## cubic perovskite RbMgF$_{3}$ (space group Pm$\bar{3}$m), neutral magnesium vacancy (VMg), supercell size: 35 atoms
SCAN results
calculated widest gap near the Fermi level: 8.022 eV
calculated gap between filled and empty levels: 0.000 eV

## Ge$_{5}$SiN$_{8}$ (space group F$\bar{4}$3m)
HSE06@PBE results
calculated widest gap near the Fermi level: 3.027 eV
calculated gap between filled and empty levels: 3.027 eV

## edgarbaileyite (Hg$_{6}$Si$_{2}$O$_{7}$), gallium on the silicon site (GaSi), substitution level 1/4
DFT (PBEsol) results
calculated widest gap near the Fermi level: 1.184 eV
calculated gap between filled and empty levels: 0.000 eV

## Al$_{2}$InP$_{2}$As (space group Cm)
DFT (PBEsol) results
calculated widest gap near the Fermi level: 1.225 eV
calculated gap between filled and empty levels: 1.225 eV

## WMoO$_{6}$ (space group P2$_{1}$/m)
B3LYP results
calculated widest gap near the Fermi level: 2.638 eV
calculated gap between filled and empty levels: 2.638 eV

## galena (PbS) (space group Fm-3m)
HSE06@PBE results
calculated widest gap near the Fermi level: 0.652 eV
calculated gap between filled and empty levels: 0.652 eV
experiment: band gap = 0.4 eV (galena)

## CdZnSn$_{2}$O$_{6}$ (space group R3), aluminum on the cadmium site (AlCd), substitution level 1/4
DFT (LDA) results
calculated widest gap near the Fermi level: 1.270 eV
calculated gap between filled and empty levels: 0.000 eV

## GeSi$_{4}$ (space group Cm), phosphorus on the silicon site (PSi) (site 6 of 8), substitution level 1/24
DFT (r2SCAN) results
calculated widest gap near the Fermi level: 0.839 eV
calculated gap between filled and empty levels: 0.000 eV
experiment: Si0.8Ge0.2 (alloy, amorphous): optical gap = 1.62 eV (film, hydrogenated (a-Si1-xGex:H), glow discharge)

## SiGe$_{3}$C$_{4}$ (space group P$\bar{4}$3m), antimony on the silicon site (SbSi), substitution level 1/4
hybrid DFT (HSE06) results
calculated widest gap near the Fermi level: 2.226 eV
calculated gap between filled and empty levels: 0.000 eV

## Al$_{4}$N$_{3}$P (space group P$\bar{4}$3m), neutral nitrogen-on-phosphorus antisite defect (NP), supercell size: 64 atoms
hybrid DFT (HSE06) results
calculated widest gap near the Fermi level: 0.901 eV
calculated gap between filled and empty levels: 0.901 eV

## Li3NbS4 (space group P-43m)
HSEsol results
calculated widest gap near the Fermi level: 3.777 eV
calculated gap between filled and empty levels: 3.777 eV

## WMoSe3Te (space group P3m1)
HSEsol results
calculated widest gap near the Fermi level: 1.085 eV
calculated gap between filled and empty levels: 1.085 eV

## NbS$_{2}$Cl$_{2}$ (space group C2/m), neutral lithium in an interstitial position ($\mathrm{Li_{i}}$), supercell size: 30 atoms
DFT (LDA) results
calculated widest gap near the Fermi level: 0.922 eV
calculated gap between filled and empty levels: 0.000 eV
experiment: undoped NbS2Cl2 (C2/m): band gap = 1.89 eV (single crystal, 298 K, indirect, optical absorption)

## CdHgSeTe (space group P3m1)
hybrid DFT (HSE06) results
calculated widest gap near the Fermi level: 0.255 eV
calculated gap between filled and empty levels: 0.255 eV

## YIn2AlO6 (space group R3), neutral O vacancy (site 2 of 2), 40-atom cell
DFT (PBEsol) results
calculated widest gap near the Fermi level: 1.770 eV
calculated gap between filled and empty levels: 1.770 eV

## InGaAl2O6 (space group Cm)
WC results
calculated widest gap near the Fermi level: 2.463 eV
calculated gap between filled and empty levels: 2.463 eV

## HfZrO$_{4}$ (space group P2$_{1}$/m), bismuth on the hafnium site (BiHf), substitution level 1/4
DFT (PBEsol) results
remark: doubtful: the moment doesn't fit the electron count, so bands are partly filled on this k-mesh
calculated widest gap near the Fermi level: 2.859 eV
calculated gap between filled and empty levels: 0.000 eV

## MgZn2O3 (space group Cm), Li substituting for Mg (site 2 of 2), 1 in 6
DFT (LDA) results
calculated widest gap near the Fermi level: 1.709 eV
calculated gap between filled and empty levels: 0.000 eV
experiment: MgZn2O3 (alloy, P63mc): band gap = 3.99 eV (film, optical transmission)

## WSSe (space group P$\bar{6}$m2)
PBE+D3(BJ) results
calculated widest gap near the Fermi level: 0.569 eV
calculated gap between filled and empty levels: 0.569 eV
experiment: WSSe (P3m1): optical gap = 1.89 eV (film, 1 layer, 4 K, reflectance contrast and photoluminescence)

## Ge$_{2}$SSe$_{3}$ (space group C2), bromine on the selenium site (BrSe) (site 1 of 2), +2% (100) epitaxial strain ({001} in tetragonal indexing), dopant fraction 1/18
HSE06@PBE results
calculated widest gap near the Fermi level: 1.315 eV
calculated gap between filled and empty levels: 0.540 eV
net spin moment of the cell: 1.001 μB
largest spin moment on one atom: 0.075 μB

## Al$_{5}$P$_{3}$As$_{2}$ (space group I$\bar{4}$m2), zinc on the aluminum site (ZnAl) (next to 4 As), substitution level 1/25
DFT (PBEsol) results
calculated widest gap near the Fermi level: 1.213 eV
calculated gap between filled and empty levels: 0.000 eV

## Cd$_{3}$HgTe$_{4}$ (space group R3m)
AM05 results
calculated widest gap near the Fermi level: 0.386 eV
calculated gap between filled and empty levels: 0.386 eV
experiment: Cd0.75Hg0.25Te (alloy, F-43m): optical gap = 1.03 eV (film, electrodeposited, annealed at 300 C, optical absorption)

## BaSrF$_{4}$ (space group R$\bar{3}$m), neutral strontium-on-barium antisite defect (SrBa), supercell size: 24 atoms
DFT (PBE) results
calculated widest gap near the Fermi level: 6.368 eV
calculated gap between filled and empty levels: 6.368 eV

## WMoTe4 (space group P-6m2), neutral Te vacancy (next to 3 W), 24-atom cell
rev-vdW-DF2 results
calculated widest gap near the Fermi level: 0.245 eV
calculated gap between filled and empty levels: 0.245 eV

## Mg3B2O6 (space group Pnnm)
DFT (PBE) results
calculated widest gap near the Fermi level: 5.417 eV
calculated gap between filled and empty levels: 5.417 eV

## HfSe2 (space group P-3m1), under -0.5% of biaxial strain in the (0001) plane
r2SCAN+rVV10 results
calculated widest gap near the Fermi level: 0.597 eV
calculated gap between filled and empty levels: 0.597 eV
experiment: unstrained HfSe2 (P-3m1): band gap = 1.13 eV

## ferroelectric LiNbO$_{3}$ (space group R3c), zirconium on the niobium site (ZrNb), substitution level 1/8
DFT (PBEsol) results
calculated widest gap near the Fermi level: 3.492 eV
calculated gap between filled and empty levels: 0.000 eV
experiment: undoped LiNbO3 (R3c): optical gap = 3.7 eV (single crystal)

## Ge$_{5}$Si (space group P3m1), boron on the silicon site (BSi), substitution level 1/4
DFT (LDA) results
calculated widest gap near the Fermi level: 0.380 eV
calculated gap between filled and empty levels: 0.000 eV

## MgHgZn2S4 (space group P3m1)
hybrid DFT (HSE06) results
calculated widest gap near the Fermi level: 1.972 eV
calculated gap between filled and empty levels: 1.972 eV

## Mg3Zn2O5 (space group R-3m), neutral Li interstitial, 40-atom cell
DFT (PBEsol) results
calculated widest gap near the Fermi level: 2.336 eV
calculated gap between filled and empty levels: 0.000 eV

## InGa$_{2}$P$_{2}$As (space group Cm)
DFT (LDA) results
calculated widest gap near the Fermi level: 0.673 eV
calculated gap between filled and empty levels: 0.673 eV

## CdZnS$_{2}$ (space group P3m1), manganese on the zinc site (MnZn) (site 1 of 2), substitution level 1/8
DFT (PBE) results
calculated widest gap near the Fermi level: 1.156 eV
calculated gap between filled and empty levels: 1.156 eV